Computed values

PW91 gives the (11-20) surface plane of trigonal ordered Mg$_{0.5}$Zn$_{0.5}$Te (P3m1) (8.9 Å film) an electron affinity χ of 3.48 eV.
r2SCAN+D4 gives the (010) surface plane of β-silver telluride (P2$_1$/c) (8.8 Å film) an electron affinity χ of 4.72 eV.
r²SCAN predicts that the (10-10) surface plane of trigonal Al$_2$InGa$_3$Sb$_6$ (P31m) (19.7 Å film) has a calculated min. direct gap of 0.866 eV.
GGA-PBEsol predicts that P on the Sn site (next to 1 Si and 3 Sn) in monoclinic ordered Sn$_{0.4}$Si$_{0.6}$ (C2/m) (1 in 12) has an a-axis lattice constant of 7.117 angstrom, a b lattice parameter of 4.108 angstrom, a unit-cell edge length c of 17.11 angstrom, a ⟨d$_{NN}$⟩ (dopant site, 4-fold coordination) of 2.477 angstrom and a relative variation of the volume per atom of -2.009 %.
rev-vdW-DF2 gives a 2D slab of orthorhombic FeCoSeTe (Pmm2) (4 layers) (remark: doubtful) an average nearest-neighbor distance of 2.334 angstrom, a distance between the outermost atomic planes of 20.00 angstrom and an average layer-to-layer distance of 5.678 angstrom.
PBE+D3(BJ) predicts that a 2D slab of rhombohedral ordered Mo$_{0.25}$W$_{0.75}$S$_2$ (R3m) (1 layer) has an orientationally averaged effective hole mass (harmonic average) of 0.456 m0.
LDA gives a 2D slab of tetragonal ordered AlSb$_{0.5}$As$_{0.5}$ (P4mm) (2 layers) an electron work function of 4.68 eV.
PET-OMAD-S (machine-learned potential) gives orthorhombic TiPtSi$_2$ (Pmn2$_1$) a min. optical phonon freq. at Γ (imag. as negative) of 99.04 1/cm.
GGA-PBE predicts that a neutral Pt interstitial in PtSeTe (P3m1) (27-atom cell, from the pure elements) (remark: doubtful: it includes the strain energy of another functional's geometry) has a defect formation enthalpy ΔH$_f$ of 2.16 eV.
GGA-PBEsol gives the (001) surface plane of rock-salt nickel hydride (5.5 Å film) a surface energy of 1.57 J/m².
GGA-PBE predicts that tetragonal hafnium silicate (I4$_1$md) has a volume of 10.3 A^3/atom. Experiment gives HfSiO4 (I41/amd) a volume of 10.73 Å³/atom (diffraction).
LDA gives the (001) surface plane of orthorhombic AuCuSn$_2$ (Pnnm) (6.4 Å film) an average DOS within approximately ±0.2 eV of the Fermi level of 0.659 states/eV per atom.
r²SCAN gives C49 titanium disilicide (Cmcm) an E$_f$ of -0.55 eV/atom. Experiment gives TiSi2 (Fddd) a formation enthalpy of -170 kJ/mol (give or take 0.029, by high-temperature calorimetry).
HSE predicts that a sheet of H2NiO2 (P-3m1) (1 layer) has a maximum local spin moment of 1.726 μB.
GGA-PBE predicts that neutral interstitial N in tetragonal iron (I4/mmm) (32-atom cell, from the pure elements) has a defect formation enthalpy ΔH$_f$ of -0.12 eV.
GGA-PBE predicts that a neutral vacant Si site in pyrite-type silicon diarsenide (24-atom cell, As-rich) has a defect formation enthalpy ΔH$_f$ of 1.58 eV.
r²SCAN predicts that AlB3P4 (P-43m) (remark: doubtful) has an ε$_s$ of 9.5.
HSE06@PBE predicts that the (11-20) surface of MgHg2S3 (P3m1) (6.2 Å film) has a calculated band gap E$_g$ of 2.34 eV.
GGA-PBEsol predicts that the (100) surface plane of tetragonal LaCu$_2$Ge$_2$ (I4/mmm) (4.2 Å film) has an average nearest-neighbor distance of 2.524 angstrom, a separation of the film's two opposite outermost atomic planes of 2.339 angstrom and a closest atom–atom distance of 2.400 angstrom.
PW91 predicts that the (0001) surface of D019 Fe3Ga (P63/mmc) (4.1 Å film) has an electron work function of 4.65 eV.
GGA-PBEsol gives a neutral vacant N site (next to 1 P) in orthorhombic TiPN$_3$ (Amm2) (30-atom cell) a maximum displacement of a host atom from its unrelaxed position of 0.341 angstrom.
PET-OMat-S+D3(BJ) (machine-learned potential) gives the (001) surface plane of monoclinic ordered Hf$_{0.5}$Zr$_{0.5}$O$_2$ (P2$_1$) (15.8 Å film) a surface energy of 2.47 J/m².
PET-MAD-S 1.6 (machine-learned potential) gives rhombohedral ordered PbTe$_{0.5}$S$_{0.5}$ (R-3m) a volume of 30.8 A^3/atom.
HSE06@PBE gives monoclinic ordered GaTe$_{0.25}$Se$_{0.25}$S$_{0.5}$ (Cm) a calculated band gap E$_g$ of 1.70 eV.